DFT results

| Compound | Space group | Case | Method | Remark | Result | experiment |
|---|---|---|---|---|---|---|
| Hg3BiClI2 | Pm, #6 | on the lattice of Cd3BiClI2 | DFT (r2SCAN) | doubtful | lowest optical phonon frequency at Γ (imaginary shown as negative) -38.78 cm^-1 | - |
| LaSc3S4 | Pm-3m, #221 | -1.5% biaxial strain in the (001) plane | MACE-MPA-0 (machine-learned potential) | - | lowest optical phonon frequency at Γ (imaginary shown as negative) 58.03 cm^-1 | - |
| TiFe3Al2 | P4/mmm, #123 | - | PET-OMat-S (machine-learned potential) | - | lowest optical phonon frequency at Γ (imaginary shown as negative) 149.0 cm^-1 | - |
| MgMoN2 | P63/mmc | -2% uniaxial strain along [0001] | DFT (PBEsol) | - | lowest optical phonon frequency at Γ (imaginary shown as negative) 129.3 cm^-1; orientation-averaged phonon thermal conductivity at 300 K 59.86 W m⁻¹ K⁻¹; lattice thermal conductivity perpendicular to the c axis at 300 K 72.54 W m⁻¹ K⁻¹; lattice thermal conductivity κ_L along c at 300 K 34.50 W m⁻¹ K⁻¹; directionally averaged lattice thermal conductivity at 300 K without isotope scattering 75.14 W m⁻¹ K⁻¹ | - |
| BaLaCu4 | P6/mmm | - | PET-OMat-S (machine-learned potential) | - | lowest optical phonon frequency at Γ (imaginary shown as negative) 61.86 cm^-1 | - |
| Ca2NiPd | Fm-3m, #225 | - | hybrid DFT (HSE06) | doubtful: a missing or small moment may come from starting with too little spin, or none | lowest optical phonon frequency at Γ (imaginary shown as negative) 73.25 cm^-1 | - |
| ZrCoPtZn | F-43m | on the lattice of ZrCoNiZn | DFT (PBEsol) | - | lowest optical phonon frequency at Γ (imaginary shown as negative) 172.0 cm^-1 | - |
| CuPt-ordered In0.5Al0.5P | R3m, #160 | -3% biaxial strain in the (0001) plane, other dimensions held | GFN1-xTB (tight binding) | - | lowest optical phonon frequency at Γ (imaginary shown as negative) 36.83 cm^-1 | - |
| AgH2N | P-42_1m, #113 | - | r2SCAN+D3(BJ) | - | lowest optical phonon frequency at Γ (imaginary shown as negative) -166.5 cm^-1 | - |
| anatase TiO2 | - | +1.5% uniaxial strain along [110] | DFT (r2SCAN) | - | lowest optical phonon frequency at Γ (imaginary shown as negative) 143.2 cm^-1; orientation-averaged phonon thermal conductivity at 300 K 11.17 W m⁻¹ K⁻¹; lattice thermal conductivity perpendicular to the c axis at 300 K 13.31 W m⁻¹ K⁻¹; lattice thermal conductivity κ_L along c at 300 K 6.876 W m⁻¹ K⁻¹; directionally averaged lattice thermal conductivity at 300 K without isotope scattering 11.21 W m⁻¹ K⁻¹ | TiO2 (I41/amd): thermal conductivity = 13.9 W/(m K) (film, 345 nm, in the basal plane, 295 K, beam-offset time-domain thermoreflectance), thermal conductivity = 4.3 W/(m K) (film, 345 nm, along c, 295 K, time-domain thermoreflectance); TiO2 (anatase, I41/amd): thermal conductivity = 5.7 W/(m K) (300 nm polycrystalline sputtered film, through-thickness, electrical conductivity below 3 S/m, pulsed light heating thermoreflectance) |
| GaP | I4mm | - | DFT (PBEsol) | - | lowest optical phonon frequency at Γ (imaginary shown as negative) 219.1 cm^-1 | - |
| Sc2HgIn | Fm-3m, #225 | - | SevenNet-0 (machine-learned potential) | - | lowest optical phonon frequency at Γ (imaginary shown as negative) 68.39 cm^-1 | - |